DFT results

crystal; space group; system; method; result; observed
triclinic KCdGaTe₃; P1; -; DFT-HSE06; calculated smallest direct gap 1.151 eV; -
chalcopyrite ZnGeP2; I-42d; -; DFT-r2SCAN; volume 19.9 Å³ per atom; volume 20.05 Å³/atom (diffraction)
orthorhombic PdAu; Pmma; -; EAM (force field); volume 15.9 Å³ per atom; -
L12 Pt3Sn; Pm-3m; +2% biaxial strain in the (001) plane; r²SCAN+SOC; "density of states within about 0.2 eV of the Fermi level 0.299 states/eV per atom; mean Fermi velocity 2.830 10⁵ m/s; energy relative to the unstrained cell 8.977 meV/atom; mean in-plane stress, positive in tension 4.291 GPa"; -